Calculations on ordered W₀.₅Mo₀.₅S₂ in #187 (under biaxial strain of +1.5% in the (0001) plane) with LDA yield a volume per atom of 17 Å³/atom. Calculations on Ta2AsP in Imm2 (-2% biaxial strain in the (001) plane) with PET-OMat-S (machine-learned potential) yield a volume per atom of 16 Å³/atom. Calculations on alpha-WSi₂ (under biaxial strain of -2% in the (001) plane) with GGA-PBE yield a volume per atom of 13 Å³/atom. As measured, unstrained WSi2 (I4/mmm) has a volume of 13.48 Å³/atom (diffraction). With GGA-PBEsol, we obtain for Zn₃Cd₃MgSe₇ in #160 a volume per atom of 25 Å³/atom. Calculations on bcc Tl with LDA yield a volume per atom of 28 Å³/atom. Experimentally, it has a volume of 29.25 Å³/atom (diffraction). Calculations on Pb₂SbVO₆ in #38 with GGA-PBEsol yield a volume per atom of 13 Å³/atom. Calculations on wurtzite GaSb in #186 with LDA yield a volume per atom of 28 Å³/atom. With LDA, we obtain for rock-salt SnAs in Fm-3m a volume per atom of 23 Å³/atom. With PET-OMat-S (machine-learned potential), we obtain for MgS in #186 (under biaxial strain of +2% in the (0001) plane) a volume per atom of 24 Å³/atom. Experiment gives unstrained MgS (Fm-3m) a volume of 17.61 Å³/atom (diffraction). Calculations on ordered Cd₀.₅Zn₀.₅O in #156 with GGA-PBEsol yield a volume per atom of 14 Å³/atom. Calculations on NbNa₂NO₆ in #155 (under 2.5 GPa) with GGA-PBEsol yield a volume per atom of 13 Å³/atom. Calculations on marcasite-type FeSe₂ in #58 with GGA-PBE yield a volume per atom of 17 Å³/atom. When it is measured, the volume is 16.58 Å³/atom (diffraction). Calculations on Hf3SiO8 in Amm2 with PET-OMat-S (machine-learned potential) yield a volume per atom of 11 Å³/atom. Calculations on Ni₃CoSi₄ in #6 (under biaxial strain of +4.5% in the (010) plane) with GGA-PBE yield a volume per atom of 12 Å³/atom. Calculations on ordered W₀.₂₅Mo₀.₇₅N in #187 with r²SCAN yield a volume per atom of 10 Å³/atom. Calculations on In₄AgNi in #97 (under biaxial strain of -0.5% in the (001) plane) with SevenNet-0 (machine-learned potential) yield a volume per atom of 21 Å³/atom. Calculations on SnBaGe₃O₉ in #188 (under biaxial strain of +3.6% in the (101̄0) plane) with MACE-MPA-0 (machine-learned potential) yield a volume per atom of 16 Å³/atom. Experiment gives unstrained SnBaGe3O9 (P-6c2) a volume of 15.04 Å³/atom (diffraction). Calculations on Ge₃In₂O₆ in #139 with GGA-PBEsol yield a volume per atom of 14 Å³/atom. With r²SCAN, we obtain for CuInRb₂Cl₆ in #225 (under biaxial strain of -2.4% in the (001) plane) a volume per atom of 25 Å³/atom. Calculations on BiMgCsH₆ in #156 with WC yield a volume per atom of 18 Å³/atom. With RPBE+D3, we obtain for ordered Mg₀.₇₅Zn₀.₂₅O in #221 a volume per atom of 10 Å³/atom. With PET-OMat-S (machine-learned potential), we obtain for LiCs₂Te₃ in #63 a volume per atom of 48 Å³/atom. Calculations on WMoS2Se2 in P3m1 with GFN1-xTB (tight binding) yield a volume per atom of 18 Å³/atom. With PBEsol+D3(BJ), we obtain for ordered Mg₀.₅Hg₀.₅S in #115 a volume per atom of 23 Å³/atom. With EAM (force field), we obtain for NiCoFe in #107 a volume per atom of 11 Å³/atom. Calculations on ordered Cd₀.₂Zn₀.₈S₀.₂Se₀.₈ in #160 (-1.5% uniaxial strain parallel to [0001]) with PET-OMAD-S (machine-learned potential) yield a volume per atom of 23 Å³/atom. Calculations on In₄NPAs₂ in #8 (under biaxial strain of +1.6% in the (001) plane) with PET-OMAD-S (machine-learned potential) yield a volume per atom of 24 Å³/atom. Calculations on VTi₂HfO₈ in #65 (under biaxial strain of +0.8% in the (010) plane) with LDA yield a volume per atom of 11 Å³/atom. Calculations on ordered Zr₀.₅Ti₀.₅O₂ in #125 with GGA-PBE yield a volume per atom of 11 Å³/atom. Calculations on MgGeN₂ in #160 (under biaxial strain of +0.75% in the (0001) plane) with GGA-PBEsol yield a volume per atom of 12 Å³/atom. Calculations on Ti₂CaPbO₆ in #123 (under 3 GPa) with GGA-PBEsol yield a volume per atom of 12 Å³/atom. With GGA-PBEsol, we obtain for Mg2Zn3O5 in R3m (-1.5% biaxial strain in the (11-20) plane) a volume per atom of 12 Å³/atom.